DFT results

[r2SCAN meta-GGA] Nb2SeTe3, 2D sheet, uniaxial strain of +0.8% parallel to the shortest primitive vector: average DOS within approximately ±0.2 eV of the Fermi level = 0.686 states/eV per atom, ΔE vs. the undeformed cell = 0.402 meV/atom, σ_2D (uniaxial, tensile positive) = 0.589 N/m
[r2SCAN meta-GGA] face-centered cubic aluminium: average DOS within approximately ±0.2 eV of the Fermi level = 0.363 states/eV per atom, avg. Fermi velocity v_F = 15.24 10⁵ m/s, aggregate Young's modulus Y (VRH) = 120.2 GPa [experimental value: Young's modulus = 69 GPa (293 K)]
[PET-MAD-S 1.6 (machine-learned potential)] hafnium tantalum niobium carbide (HfTa2Nb3C6) (Cm, #8), -3% biaxial strain parallel to (100): V/N = 11.0 Å³/atom
[HSE06@PBE] magnesium zinc oxide (MgZnO2) (R-3m, #166), +1.6% biaxial strain parallel to (0001): theoretical band gap = 4.32 eV [experimental value: MgZnO2 (alloy, P63mc): band gap = 4.5 eV (film)]